Computed values

When CdIn2Se4 (P-42m) is measured, the band gap is 1.55 eV (photocurrent spectral response in a photoelectrochemical cell). Calculations on alpha-cadmium indium selenide with HSE06 hybrid DFT yield a theoretical VBM–CBM gap of 1.78 eV.

With HSE06 hybrid DFT, we obtain for ZnAsTe (Pmn2₁) a theoretical VBM–CBM gap of 0.00 eV.

Calculations on CdAg₂SiSe₃Te (Cm) (+3% biaxial (100) strain at constant perpendicular cell length) with r2SCAN meta-GGA yield a theoretical VBM–CBM gap of 0.54 eV.

With sX-LDA, we obtain for PdMo₂Nb₃ (P4/mmm) a theoretical VBM–CBM gap of 0.00 eV.